Benchmark for KGaF4 (Pnma)

Volume. In the lab it is 14.56 Å³/atom (diffraction). Calculations give 14.47 Å³/atom with DFT (r2SCAN).